First-principles data

According to PBEsol, the (110) surface of rock-salt HfC (space group Fm-3m) (9.8 Å film) has a work function Φ of 3.60 eV. Measurements on HfC (Fm-3m) find a work function of 4.63 eV.
At the PBEsol level, MgZnAl8Hf2N12 (space group Cm) (remark: doubtful: the cell and its end members may not have kept one structure) shows an energy relative to the composition-weighted average of MgAl4HfN6 and ZnAl4HfN6 in their Cm forms of 0.123 meV/atom.
According to vdW-DF-cx, a sheet of CrSeTe (space group P3m1) (3 layers) (remark: doubtful) has a work function Φ of 5.16 eV.
At the PET-MAD-S 1.6 (machine-learned potential) level, C2GaV(11-20) (space group #186) (film 4.9 angstroms in thickness) shows a specific surface energy of 1.95 J m⁻².
According to PBE, the (100) surface of HfSnO4 (space group Cmmm) (6.8 Å film) has a specific surface energy of 0.74 J m⁻².
At the r2SCAN level, C49 hafnium disilicide(001) (space group #63) (film 3.6 angstroms in thickness) shows a calculated energy band gap of 0.00 eV. In experiments on bulk HfSi2 (Cmcm), the band gap is 0 eV (metallic, no gap).
At the PBEsol level, the point defect V_{N}^0 (site 1 of 8) in Hf2N8Si3Zr (space group #1) (calculated in a cell of 28 atoms) shows a net magnetic moment of the simulation cell (spin only) of 1 Bohr magnetons and a largest local magnetic moment (spin contribution) of 0.051 Bohr magnetons.
At the PBEsol level, a film, in (100) orientation, of MoO2 (molybdenum dioxide) (about 9 Å thick, with sulfur in place of the outermost oxygen) shows a ⟨dNN⟩ of 2.000 Å, an out-of-plane distance between the outermost atoms of 9.988 Å and a substituent–host nearest-neighbor distance in the film of 2.314 Å.
According to r²SCAN+rVV10, ordered GeS0.25Te0.25Se0.5 (space group #6) has a hole eff. mass (directional harmonic avg.) of 0.574 m_e.
At the PBEsol level, D019 trititanium aluminide shows a lattice parameter along the a axis of 5.694 Å, a c of 4.598 Å, a ρ of 4.389 g cm⁻³, a ⟨dNN⟩ of 2.802 Å and a minimum distance between any two atoms of 2.799 Å. As measured, it has a = 5.77, c = 4.64 Å (DO19) and a density of 4.2 g/cm³.
At the MEAM (force field) level, Co2Pd(10-10) (space group #194) (film 10.9 angstroms in thickness) shows a specific surface energy of 1.99 J m⁻².
At the EAM (force field) level, Al4CuNi3 (space group #229) shows a mean atomic volume of 13.4 A^3/atom.